orthorhombic Cs₂MnTe₂ (Ibam) was studied in MACE-MPA-0 (machine-learned potential), where its average volume per atom equals 44.9 Å³/atom. Measurements on it find a volume of 43.20 Å³/atom (diffraction). cubic Ga₃Zn (Pm-3m) was studied in PBE, where its average volume per atom equals 17.9 Å³/atom. hexagonal F₉MnRb₃Zn₂ (P6₃/mmc) was studied in PBE+U, where its average volume per atom equals 15.8 Å³/atom. tetragonal Hf₂O₉Sr₃Zr (P4/mmm) (under biaxial strain of -1.5% in the (110) plane) was studied in MACE-MPA-0 (machine-learned potential), where its average volume per atom equals 14.1 Å³/atom. Pt3Cd3AlAs (Pmm2) was studied in SevenNet-0 (machine-learned potential), where its average volume per atom equals 18.1 Å³/atom. In4Se3S (R3m) was studied in CHGNet 0.3.0+D3(BJ) (machine-learned potential), where its average volume per atom equals 28.3 Å³/atom. tetragonal Cu₆InSn (P4/mmm) (under biaxial strain of +0.5% in the (001) plane) was studied in PBE, where its average volume per atom equals 14.6 Å³/atom. monoclinic HgS₃Se₂Zn₄ (Cm) (under biaxial strain of +2% in the (0001) plane) was studied in PET-MAD-S 1.6 (machine-learned potential), where its average volume per atom equals 22.6 Å³/atom.